Computed values

Crystal  Space group  System  Theory  Remark  Result  experimental value
rhombohedral BiFeO₃  R3̄  -  r²SCAN+U+rVV10  -  volume 14.6 Å3/atom  BiFeO3 (R3c): volume = 12.48 Å³/atom (diffraction)
orthorhombic ZnInSbTe  Pmn2₁  -  DFT-HSE06  -  calculated energy band gap 1.04 eV  -
orthorhombic Li₂MgNi₂CuAs₃(100)  Amm2  no spin  DFT-r2SCAN  -  surface energy γ 0.93 J m-2  -
orthorhombic Li₄CdZnIn₄Se₄S₆  Pmc2₁  -  DFT-HSE06  -  calculated direct gap E_g^dir 2.08 eV  -
CuO  P-1  (012) surface  r²SCAN+U+rVV10  perhaps lowered by a distortion  surface energy γ 1.45 J m-2  -
tetragonal InAl₄N₅  I4̄  -  DFT-r2SCAN  -  calculated energy band gap 3.27 eV  Al0.8In0.2N (alloy, P63mc): band gap = 4.44 eV (film, in the basal plane, 300 K, spectroscopic ellipsometry)
trigonal Mg₄CdTe₅  P3m1  -  r²SCAN+rVV10  -  bulk modulus B_0 39 GPa  -
monoclinic Ga₁₂O₁₇  C2/m  -  DFT-r2SCAN  -  elastic shear modulus 58 GPa; tensile modulus 149 GPa  -